Computed values

We ran LDA on Ta3AlC2 MAX phase (+1.5% uniaxial strain along [0001]) and found that its density of electronic states g(E) within roughly 0.4 eV on either side of the Fermi level is 0.187 states/eV per atom. We ran MS2 on tetragonal ordered Nb0.5Ta0.5C in P4mm and found that its density of electronic states g(E) within roughly 0.4 eV on either side of the Fermi level is 0.310 states/eV per atom. We ran rev-vdW-DF2 on beta-MgCl2 (remark: without LO-TO splitting) and found that its highest phonon wavenumber at q = 0 (without LO–TO splitting) is 341 cm^-1. We ran PET-OMat-S (machine-learned potential) on tetragonal Hf2MnFeRu4 in I4/mmm and found that its mean atomic volume is 15.2 A^3/atom. We ran optB88-vdW on tetragonal ordered TlCd0.5Zn0.5F3 in P4/mmm (-1.2% biaxial strain in the (001) plane) and found that its calculated Eg^dir is 4.021 eV. We ran SevenNet-0 (machine-learned potential) on hexagonal HfCu2Al in P6_3/mmc and found that its elastic stiffness coefficient c44 is 37.29 GPa, its νH is 0.391, its longitudinal sound velocity vl (polycrystalline) is 4.690 km/s, its S-wave velocity of the polycrystalline material is 1.986 km/s and its Debye temperature ΘD from the average sound velocity is 268.4 K. We ran PBEsol on tetragonal Cu2AuZn3 in P4/mmm (on the lattice of Pt2AuZn3) and found that its density of electronic states g(E) within roughly 0.2 eV on either side of the Fermi level is 0.263 states/eV per atom, its isotropically averaged Drude plasma energy is 8.412 eV, its ħω_p,ab is 8.611 eV, its Drude plasma energy ħω_p along the c axis is 8.000 eV, its directionally averaged resistivity–mean free path product is 8.544 10⁻¹⁶ Ω m² and its resistivity–mean free path product in the basal plane is 7.944 10⁻¹⁶ Ω m². When orthorhombic Ca2InPN4 in Pmn2_1 is calculated with HSE06, the electron effective mass m* is 0.29 m_0. When monoclinic CsBr2 in C2/m is calculated with PBEsol, the static εr is 9.7. We ran LDA on orthorhombic ordered Sn0.375Si0.125Ge0.5 in Pmm2 (at 6 GPa) and found that its density of electronic states g(E) within roughly 0.2 eV on either side of the Fermi level is 0.068 states/eV per atom. We ran r2SCAN+D3(BJ)-ATM on NbWSnP in Imm2 and found that its density of electronic states g(E) within roughly 0.2 eV on either side of the Fermi level is 0.263 states/eV per atom and its average Fermi velocity is 4.744 10⁵ m/s. When In2C3 in C2/m is calculated with r²SCAN, the minimum optical phonon frequency ω_min at the Γ point (imaginary modes negative) is -83.06 cm^-1. When trigonal RuNi in P-3m1 is calculated with r2SCAN+rVV10, the mean atomic volume is 12.1 A^3/atom. We ran PBEsol on orthorhombic TiTa3 in Cmcm (remark: doubtful) and found that its bulk resistivity at room temperature is 47.4 μΩ-cm. When tetragonal NbWAl in I4mm is calculated with PBEsol, the Debye temperature ΘD from the average sound velocity is 391.7 K. We ran r²SCAN on tetragonal Ag2HgSiO4 in I-42m and found that its density of electronic states g(E) within roughly 0.2 eV on either side of the Fermi level is 0.187 states/eV per atom. We ran r2SCAN+SOC on HfSn3S6Se2 in C2/m (remark: doubtful: it includes the strain energy of another functional's geometry) and found that its enthalpy of formation is -0.75 eV per atom. When tetragonal B5N4P in I-4 (+2.4% uniaxial strain along [001]) is calculated with r²SCAN, the calculated Eg^dir is 3.855 eV. When fluorite-type CoSi2 in Fm-3m (+6.75% shear strain between [110] and [001]) is calculated with HSE03, the density of electronic states g(E) within roughly 0.2 eV on either side of the Fermi level is 0.282 states/eV per atom, the average Fermi velocity is 8.827 10⁵ m/s, the E(ε) − E(0) is 17.13 meV atom⁻¹ and the τ_shear is 6.144 GPa. We ran r²SCAN on La7YSe12 in C2 and found that its max. Γ phonon freq. (computed cell) is 202.3 cm^-1 and its mixing energy relative to La2Se3 and Y2Se3 in the Fddd structure is -0.284 meV atom⁻¹. When monoclinic AlNbO4 in C2/m (+3% uniaxial strain along [010]) is calculated with PBEsol, the minimum optical phonon frequency ω_min at the Γ point (imaginary modes negative) is 102.1 cm^-1, the average high-frequency dielectric constant is 4.214 and the mean long-wavelength refractive index is 2.053. When chalcopyrite Ga0.5Al0.5N (+2.4% biaxial strain in the (100) plane, other dimensions held) is calculated with r²SCAN, the calculated Eg^dir is 3.032 eV. We ran r²SCAN on cubic Sc2PdAu in Fm-3m and found that its a is 6.681 Å, its ρ is 8.759 g/cm³ and its mean nearest-neighbor separation is 2.893 Å. When Na0.5Bi0.5TiO3 (alloy, R3c) is measured, the refractive index is 2.346 (film, at 2066 nm, ellipsometry). When rhombohedral NaTi2BiO6 in R3 is calculated with PBEsol, the minimum optical phonon frequency ω_min at the Γ point (imaginary modes negative) is 101.2 cm^-1, the average high-frequency dielectric constant is 6.674, the mean long-wavelength refractive index is 2.583 and the optical anisotropy Δn (ne − no) is -0.216. When monoclinic Ba2V3O9 in P2_1 is calculated with SevenNet-0 (machine-learned potential) (remark: without LO-TO splitting), the highest phonon wavenumber at q = 0 (without LO–TO splitting) is 871 cm^-1. When rhombohedral PbMgSeTe in R3m is calculated with r²SCAN, the mh* (harmonic average over directions) is 0.299 m_0. When orthorhombic HfSnO4 in Cmmm is calculated with HSE06, the calculated Eg^dir is 4.118 eV. In experiments on RbCu2VS4 (Ama2), the band gap is 1.45 eV (optical measurement). When RbCu2VS4 in Ama2 is calculated with HISS, the calculated band-gap energy is 2.58 eV. Measurements on PtS2 (P-3m1) find a volume of 18.26 Å³/atom (diffraction). When 1T-PtS2 in P-3m1 is calculated with SevenNet-0+D3(BJ) (machine-learned potential), the mean atomic volume is 17.4 A^3/atom. We ran r²SCAN on orthorhombic RuPtO4 in Cmmm (at 2 GPa) (remark: doubtful) and found that its minimum optical phonon frequency ω_min at the Γ point (imaginary modes negative) is 111.6 cm^-1. When monoclinic CuAgGa2Br8 in C2 (at 6 GPa) is calculated with LDA, the mean atomic volume is 23.1 A^3/atom. When Hg2Tl4ClF3 in C222 is calculated with PBEsol, the enthalpy of formation is -1.09 eV per atom.